Simulation summary

DFT-PBE run on scandium aluminum nitride Sc2AlN3 [P-3m1] finished: static dielectric constant = 40.0
DFT-PBEsol run on anatase-type SnO2, cell parameters taken from ZrO2 finished: static dielectric constant = 10.1; vs measured: unstrained SnO2 (P42/mnm): static permittivity = 12.5
DFT-PBEsol run on Ta2Se5 [Pmmn] (remark: doubtful) finished: static dielectric constant = 17.4
DFT-PBE run on YF3 [Pm-3m] finished: static dielectric constant = 6.3; vs measured: YF3 (Pnma): static permittivity = 15.8 (along c, 295 K, polarized infrared reflectance)
DFT-PBEsol run on 3R-ScCuO2, +2.25% [11-20]/[1-100] shear strain finished: static dielectric constant = 13.6
DFT-PBE run on BaNaAgSnSe4 [C2], under 2 GPa (remark: doubtful) finished: static dielectric constant = 13.3
DFT-PBEsol run on magnesium titanium oxide MgTiO3 [R-3], cell parameters taken from MgSnO3 finished: static dielectric constant = 27.0; vs measured: unstrained MgTiO3 (R-3): static permittivity = 17
DFT (LDA) run on α-Ge3N4, -0.5% equibiaxial strain in (0001) finished: static dielectric constant = 9.6; vs measured: Ge3N4 (phase not stated): static permittivity = 6.5 (film)
r2SCAN+D4 run on RbPF6 [R-3] finished: static dielectric constant = 4.3
DFT-PBEsol run on magnesium indium sulfide MgIn2S4 [Fd-3m] finished: static dielectric constant = 12.1
DFT-PBEsol run on aluminum gallium nitride Al3GaN4 [Pm-3m], +0.75% equibiaxial strain in (001) finished: static dielectric constant = 24.6
DFT-PBEsol run on rock-salt AgCl [Fm-3m] finished: static dielectric constant = 12.2; vs measured: static permittivity = 12.3 (cerargyrite)